Formula  Symmetry  System  Method  Result  experiment
C1 N1 Nb2  P3m1  -  DFT-PBEsol  unit-cell parameter a 3.266 angstrom; unit-cell parameter c 5.785 angstrom; mass density 6.583 g cm⁻³; average nearest-neighbor distance ⟨d<sub>NN</sub>⟩ 2.019 angstrom  -
B2 N1 P1  Pmc2<sub>1</sub>  -  WC  harmonic average of the effective mass of holes over crystal directions 0.276 m_e  -
LaIrSi3  I4mm  -  DFT-PBE  cell volume per atom 18.3 Å³ per atom  volume = 18.04 Å³/atom (diffraction)
Al1 Ga2 N3  P3m1  +2% (0001) biaxial strain, out-of-plane dimension fixed  DFT-PBEsol  E(ε) − E(0) 12.77 meV atom⁻¹; mean in-plane stress σ<sub>∥</sub> (positive = tensile) 9.032 GPa  -